First-principles data

According to RPBE, KFeSe2 (space group C2/c) has a largest spin moment on one atom of 3.167 μB. In experiments on it, the ordered moment is 3 μB (powder, for Fe, neutron diffraction).

According to r²SCAN, a Cd_In center in a sheet of ordered In0.5Ga0.5Se (1 of 9 replaced) has a largest spin moment on one atom of 0.094 μB.